Computed values

## Y₄Ni₂Ru₂Ga in Cm, monoclinic
mBEEF results
remark: doubtful: it includes the strain energy of another functional's geometry
enthalpy of mixing ΔH_mix from the C2/m end members Y₄Ni₄Ga and Y₄Ru₄Ga: -15.87 meV/atom

## Co₃AgCu₂ in P3m1, trigonal
GGA-PBEsol results
aggregate shear-wave velocity V_S: 2.792 km s⁻¹
θ_D from the mean sound velocity: 407.8 K

## ScZrRuFe in F-43m, cubic
r²SCAN results
remark: doubtful: it includes the strain energy of another functional's geometry
heat of formation: -0.31 eV per atom

## MgS₂ in Pa-3, cubic, (110) surface, 8.6 Å thick
TM results
EA: 3.30 eV

## Hf₂Ir₂CoNiGa₂ in P-4m2, tetragonal
PBEsol+DMFT results
max. long-lived d moment (PM state): 0.736 μB
largest instantaneous d-shell magnetic moment: 1.531 μB
QP mass enhancement: 1.846

## Ba2CaRuO6 in Fm-3m
GGA-PBEsol results
remark: not the ground state
elastic constant C44: 47.10 GPa
highest spin magnetic moment among all atomic sites: 0.991 μB
Voigt-Reuss-Hill Poisson ratio ν_VRH: 0.288
longitudinal wave speed c_L in a polycrystal: 5.812 km s⁻¹
aggregate shear-wave velocity V_S: 3.172 km s⁻¹
θ_D from the mean sound velocity: 435.0 K

## Ca2AgGa6Sn in P-4m2, neutral Sn-on-Ca antisite, 30-atom cell
r²SCAN results
average outward displacement of the defect's nearest neighbors: 0.004 Å
largest displacement magnitude among host-lattice atoms: 0.065 Å

## CoPt3 in Pmmm
r²SCAN results
atomic volume: 14.4 Å^3/atom
experiment: CoPt3 (Pm-3m): volume 14.06 Å³/atom (diffraction)

## YNiAl₄Ge₂ in R-3m, rhombohedral
r²SCAN results
unit cell dimension a: 4.070 Å
cell length c: 30.86 Å
mass per unit volume: 4.510 g/cm³
mean nearest-neighbor separation: 2.510 Å
smallest interatomic separation: 2.378 Å
experiment: a = 4.083, c = 30.845 Å (polycrystal, Guinier powder X-ray diffraction)

## BaSr₃V₂O₈ in Amm2, orthorhombic
r²SCAN results
heat of formation: -3.05 eV per atom

## γ-silicon nitride in Fd-3m, cubic, Rh dopant on a Si site (Rh_Si) (4-fold site), Rh doping level: 4.17%
DD-RSH-CAM results
total magnetization of the cell: 1 μB
highest spin magnetic moment among all atomic sites: 0.575 μB

## Mg₂RhIn₃ in Pmma, orthorhombic
HSE results
near-Fermi-level density of states (DOS, window half-width ≈ 0.4 eV): 0.276 states/eV per atom

## Ta₂Sn in I4/mmm, tetragonal, (001) surface, 9.0 Å thick
HSE results
theoretical E_gap: 0.00 eV

## Mg₂Y₃Sc in P4/mmm, tetragonal, (101) surface, 13.9 Å thick
r²SCAN results
remark: doubtful: the cells may differ in a second way, such as a distortion that only some of them made, so their differences needn't come from the stated change
E_vac − E_F: 3.25 eV

## Pt₄CoNiCu₈ in P2/m, monoclinic
r²SCAN results
near-Fermi-level density of states (DOS, window half-width ≈ 0.4 eV): 0.493 states/eV per atom
spin polarization around the Fermi energy: -27.81 %
highest spin magnetic moment among all atomic sites: 1.974 μB
enthalpy of mixing ΔH_mix from the R-3m end members Pt₂NiCu₄ and Pt₂CoCu₄: -0.984 meV/atom

## Y₂Cu₂GeSn in P3m1, trigonal, (11-20) surface, 4.4 Å thick
MACE-MPA-0 (machine-learned potential) results
surface energy σ: 1.16 J/m²

## PtPdSe₂S₂ in C2/m, monoclinic
r2SCAN+D3(BJ) results
theoretical E_gap: 0.30 eV

## Ag2HfCl6 in P-31m
rVV10 results
Hill shear modulus: 5.50 GPa
E_Hill: 15.11 GPa
elastic constant C11: 39.06 GPa
elastic constant C12: 23.47 GPa
elastic constant C13: 9.29 GPa

## Cu3Sn in P63/mmc, (0001) surface, 8.5 Å film
r²SCAN results
remark: doubtful
E_vac − E_F: 4.57 eV

## Ni₃Au₃Te₈ in R-3m, rhombohedral
WC results
near-Fermi-level density of states (DOS, window half-width ≈ 0.4 eV): 0.643 states/eV per atom

## W2VSnS8 in Imm2
r²SCAN results
near-Fermi-level density of states (DOS, window half-width ≈ 0.4 eV): 0.211 states/eV per atom
spin polarization around the Fermi energy: 34.32 %
highest spin magnetic moment among all atomic sites: 1.247 μB

## BeCd₂Hg₂S₅ in P1, triclinic
HSE results
theoretical E_gap: 1.88 eV

## Co3Ga in I4/mmm, (100) surface, 7.2 Å film
r²SCAN results
near-Fermi-level density of states (DOS, window half-width ≈ 0.2 eV): 0.505 states/eV per atom
spin polarization around the Fermi energy: -34.37 %
highest spin magnetic moment among all atomic sites: 1.949 μB

## Ti₃Si₂ in P4/mbm, tetragonal, neutral O at an interstitial site (Oᵢ), 30-atom cell, Ti-rich growth conditions
HSE results
remark: doubtful: it includes the strain energy of another functional's geometry
formation energy: -4.15 eV